DFT results

linear response in PBEsol run on LiCd (Pm-3m) finished: electron-phonon coupling λ = 0.46
HSE06 run on Ca3Bi2Ge3O12 (Ia-3d) finished: theoretical band gap = 4.1 eV
r²SCAN+rVV10 run on ordered NaIn0.5Al0.5S2 (I-4) finished: static dielectric constant = 7
r2SCAN run on BaSiN2 (Cccm) finished: electronic permittivity = 4.80, lowest optical vibration at Γ = 63 cm⁻¹, highest vibration at Γ, with the longitudinal shift = 1114 cm⁻¹, mean frequency of the polar vibrations = 124 cm⁻¹
r2SCAN run on Li2ZnGeO4 (Pmn21) finished: density = 4.19 g/cm³, energy above competing phases = -34 meV/atom, cohesive energy = 4.53 eV/atom
PBEsol run on Ca3Rh2H9 (P-3m1) finished: volume = 10 Å³/atom
r2SCAN run on WGaAl4 (P6322) finished: magnetic moment = 0.0 μB/atom
HSE06 run on Ac2NbO4N (Pnma) finished: theoretical band gap = 3.7 eV
r2SCAN run on Tc4RuB2 (C2/c) finished: density = 10.35 g/cm³, energy above competing phases = 78 meV/atom, cohesive energy = 6.48 eV/atom, states at Fermi level = 0.75 per eV per atom
HSE06 run on GaTeCl (P63mc) finished: theoretical band gap = 2.5 eV
rev-vdW-DF2 run on gold(I,III) chloride (AuCl2) (P-1) finished: magnetic moment = 0.0 μB/atom
r2SCAN run on hexagonal yttrium oxysulphide finished: density-of-states mass of the electrons = 1.10 mₑ, electron mass in the lightest direction = 0.64 mₑ, electron mass in the heaviest direction = 0.87 mₑ, electrons' distance to the next band at their edge = 2.36 eV, density-of-states mass of the holes = 3.11 mₑ, hole mass in the lightest direction = 0.80 mₑ
r2SCAN run on ScZr2Se4 (Cmmm) finished: formation energy = -1.6 eV/atom
a symmetry test for piezoelectricity run on Cs2PbCl2F2 (I4/mmm) finished: largest piezoelectric shear coefficient = 0.0 pC/N
r2SCAN run on Na3Y(BO3)2 (P212121) finished: mean linear thermal expansion at 300 K in the full quasi-harmonic approximation by r2SCAN = 8.5 10⁻⁶/K, share of the positive part of the expansion at 300 K that modes with a negative Grüneisen parameter cancel, by r2SCAN = 26 %, thermal expansion along the least expanding axis at 300 K by r2SCAN = -28.1 10⁻⁶/K
r2SCAN run on Na4BaBi2 (R-3m) finished: volume = 33 Å³/atom
r²SCAN+U run on sodium ferrite (NaFeO2) (Fd-3m) finished: density = 4.40 g/cm³, energy above competing phases = 28 meV/atom [observed: NaFeO2 (phase not stated): density = 4.05 g/cm³]
r2SCAN run on AuPbBi (P4/nmm) finished: magnetic moment = 0.0 μB/atom
r²SCAN+rVV10 run on Zr5Ti9S28 (P2/m) finished: density = 3.43 g/cm³, energy above competing phases = 17 meV/atom, cohesive energy = 5.41 eV/atom
r²SCAN+rVV10 run on Ag3In3Te4I4 (P-4) finished: hole mass in the heaviest direction = 1.82 mₑ, holes' distance to the next band at their edge = 0.00 eV, electrons' least distance to the next band, among the states near their edge = 0.72 eV, holes' least distance to the next band, among the states near their edge = 0.00 eV
DD-r²SCANH with spin-orbit coupling run on BaZn3V2O8(OH)2 (R-3m) finished: theoretical band gap = 5.8 eV
r2SCAN run on Sr3PdGa5 (P-62m) finished: mean absorption of a small sphere in water from 700 to 1350 nm = 5.7 μm² per μm³, mean absorption of a small sphere in water from 400 to 700 nm = 26.4 μm² per μm³
r2SCAN run on Sm3Ga5SiO14 (P3) finished: density = 6.26 g/cm³, energy above competing phases = 34 meV/atom
r²SCAN+rVV10 run on NaAuTe (Pnma) finished: volume = 27 Å³/atom [observed: NaAuTe (P63/mmc): volume = 25.54 Å³/atom (diffraction)]